Calculated properties

Within DFT (PBE), Ruddlesden-Popper Ba2RuO4 (uniaxial strain ∥ [100]: -1%) is found to have a V/N of 15.8 Å3/atom.
Within PET-OMAD-S (machine-learned potential), ordered Sn0.4Ge0.6Se0.4Te0.6 in Cm, #8 ((001) in-plane biaxial strain of +1.5%) is found to have a V/N of 27.2 Å3/atom.
KSrZrNbO6 in P4/nmm (+1.5% biaxial strain in the (001) plane) was studied in PET-MAD-S 1.6 (machine-learned potential), where its V/N equals 13.9 Å3/atom.
TaWMoRu in F-43m, #216 was studied in DFT (PBEsol), where its V/N equals 15.4 Å3/atom.
Within PET-OMat-S (machine-learned potential), Co2AgSn in Fm-3m, #225 (remark: not the ground state) is found to have a V/N of 14.5 Å3/atom.
Within PET-OMat-S (machine-learned potential), Ti3Al3C5 in P63/mmc, #194 ((0001) in-plane biaxial strain of +1%) is found to have a V/N of 10.9 Å3/atom.
Cu2AuSn in F-43m, #216 was studied in SCAN, where its V/N equals 15.7 Å3/atom.
Within DFT (PBEsol), Pt3Zn3SnSb in Pmm2, #25 is found to have a V/N of 16.6 Å3/atom.
ordered Hf0.4Ti0.6N in I4/mmm, #139 was studied in PET-OMat-S (machine-learned potential), where its V/N equals 10.6 Å3/atom.
Within r2SCAN meta-GGA, In3AsSb2 in Imm2, #44 is found to have a V/N of 32.9 Å3/atom.
NaCl-type tin arsenide was studied in AM05, where its V/N equals 24.0 Å3/atom.
Within DFT (PBEsol), dolomite CaMgC2O6 in R-3 is found to have a V/N of 10.6 Å3/atom. As measured, it has a volume of 10.69 Å³/atom (diffraction).